Formula & Symmetry & System & Functional & Remark & Result & experimental value \\
\hline
FePCl & Pmn21 & (100) surface, 6.6 Å film & GGA-PBE & doubtful & surface energy per unit area 0.92 J m⁻² & - \\
Co2NiSi6 & I4/mmm & (100) surface, 3.8 Å film & GGA-PBE & - & surface energy per unit area 1.52 J m⁻² & - \\
In$_{2}$GaAl$_{3}$P$_{6}$ & Cm, No. 8 & - & GGA-PBE & - & hole eff. mass (directional harmonic avg.) 0.255 m₀; Voigt–Reuss–Hill shear modulus 41.31 GPa; isotropic Young's modulus in the Voigt–Reuss–Hill (VRH) scheme 104.3 GPa; highest phonon frequency at q = 0 for the cell used in the calculation 409.3 1/cm; ΔE$_{mix}$ vs. R3m GaAlP$_{2}$ and R3m InAlP$_{2}$ -1.240 meV per atom & - \\
BN & P$\bar{6}$m2, No. 187 & 2D slab, 1-layer & GGA-PBEsol & - & computed E$_{g}$ 4.63 eV & BN (P-6m2): optical gap = 6.1 eV (film, 1 layer, 10 K, deep-UV reflectance and photoluminescence) \\
Hf2ZrS4Se2 & C2/m & sheet, 1 layer & r²SCAN & - & computed smallest valence-to-conduction band gap at the same k-point 1.313 eV & - \\
LiI & Fm-3m & (001) surface, 11.8 Å film & LAK & doubtful: it includes the strain energy of another functional's geometry & surface energy per unit area 0.09 J m⁻² & - \\
Al$_{3}$GaO$_{6}$ & R3, No. 146 & Mo$_\text{Al}$ center (site 3 of 3), 1 out of 12 & GGA-PBEsol & - & computed max. energy gap near E$_{F}$ 3.001 eV; computed energy gap between occupied and unoccupied states 1.375 eV & Al3GaO6 (alloy, R-3c): band gap = 7.88 eV (film, XPS energy-loss onset) \\
InGa$_{2}$P$_{2}$As (100) & Imm2, No. 44 & 8.1 Å thin film & HSE06@PBE & - & computed E$_{g}$ 1.92 eV & - \\
TiVMo$_{6}$N$_{8}$ & P$\bar{3}$m1, No. 164 & - & GGA-PBEsol & - & volume 9.6 Å³/atom & - \\
beta-Y$_{2}$Si$_{2}$O$_{7}$ & - & - & GGA-PBE & doubtful: it includes the strain energy of another functional's geometry & ΔE$_{f}$ -3.19 eV/atom & - \\
Y3Si2I & P-3m1 & (11-20) surface, 8.3 Å film & GGA-PBEsol & - & WF 3.49 eV & - \\
CoNi$_{2}$Si$_{6}$ & P$\bar{3}$m1, No. 164 & Fe$_\text{Ni}$ center, dopant: Fe, 25% & GGA-PBEsol & - & DOS within ~0.4 eV of E$_{F}$ 0.272 states/eV per atom & - \\
LiC6 & P6/mmm & - & WC & - & DOS within ~0.2 eV of E$_{F}$ 0.158 states/eV per atom & - \\
Al$_{6}$C$_{3}$N$_{2}$ & R$\bar{3}$m, No. 166 & Vac$_\text{C}$[0] center (4-fold site), 33-atom host supercell, chemical potentials taken from the elemental phases & r²SCAN & doubtful: it includes the strain energy of another functional's geometry & formation energy E$_{f}$ 2.97 eV & - \\
W$_{5}$Mo (010) & Cmmm, No. 65 & 9.0 Å thin film & rSCAN & - & WF 4.92 eV & - \\
hexagonal GeO$_{2}$ (0001) & - & 5.7 Å thin film & r2SCAN+SOC & - & valence band maximum below the vacuum level 8.47 eV & - \\
Zr$_{2}$O$_{2}$STe & P2$_{1}$, No. 4 & - & GGA-PBE & - & effective mass of electrons 0.91 m₀ & - \\
C54-TiSi$_{2}$ (100) & - & 6.0 Å thin film & LDA & doubtful: it includes the strain energy of another functional's geometry & surface energy per unit area 2.48 J m⁻² & - \\
C16 Zr$_{2}$Ni (101) & I4/mcm, No. 140 & 10.2 Å thin film & MACE-MPA-0 (machine-learned potential) & - & surface energy per unit area 1.73 J m⁻² & - \\
Mg$_{2}$CdZnO$_{4}$ & P4mm, No. 99 & Vac$_\text{Zn}$[0] center, cell size N$_{atoms}$ = 32 & GGA-PBE & doubtful: the moment doesn't fit the electron count, so bands are partly filled on this k-mesh & net spin magnetic moment per cell 0.668 μB; highest spin magnetic moment among all atomic sites 0.164 μB & - \\
InGaBP$_{3}$ (11$\bar{2}$0) & P3m1, No. 156 & 7.5 Å thin film & PW91 & - & valence band maximum below the vacuum level 5.08 eV & - \\
SiGe & Cm, No. 8 & Vac$_\text{Ge}$[0] center (site 2 of 3), 32-atom cell, Ge-rich growth conditions & MACE-MPA-0 (machine-learned potential) & - & formation energy E$_{f}$ 2.24 eV & - \\
L12 ZnPt3 & Pm-3m & (111) surface, 6.8 Å film & RPBE & - & WF 5.03 eV & - \\
Li2TaNbO6 & C2 & - & GGA-PBE & doubtful & hole eff. mass (directional harmonic avg.) 1.503 m₀ & - \\
L12 Ag$_{3}$Au & Pm$\bar{3}$m, No. 221 & - & GGA-PBE & - & ΔE$_{f}$ -0.05 eV/atom & - \\
CsCl-type RuAl & - & Vac$_\text{Ru}$[0] center, cell size N$_{atoms}$ = 32 & GGA-PBE & - & DOS within ~0.4 eV of E$_{F}$ 0.737 states/eV per atom & - \\
InAl2GaO6 & R3 & - & PBEsol+D3(BJ) & doubtful & hole eff. mass (directional harmonic avg.) 2.086 m₀ & - \\
InGaSeTe & Cm, No. 8 & - & r2SCAN+D3(BJ)-ATM+SOC & - & effective mass of electrons 0.14 m₀ & - \\
GeSn3O8 & P2/m & - & GGA-PBEsol & - & volume 11.5 Å³/atom & - \\
Ba$_{2}$AlSbO$_{6}$ & P4/mmm, No. 123 & Vac$_\text{O}$[0] center (next to 1 Al and 1 Sb), 30-atom host supercell, chemical potentials taken from the elemental phases & GGA-PBE & - & formation energy E$_{f}$ 2.48 eV & - \\
PtNiSi$_{2}$ & Pmc2$_{1}$, No. 26 & Si$_\text{Ni}$[0] center, cell size N$_{atoms}$ = 32 & GGA-PBEsol & - & DOS within ~0.4 eV of E$_{F}$ 0.301 states/eV per atom & - \\
E-phase TiNiSi (001) & - & 14.1 Å thin film & GGA-PBE & - & mean NN distance 2.399 Å; slab thickness between the outermost nuclei 12.79 Å; closest atom–atom distance 2.273 Å & - \\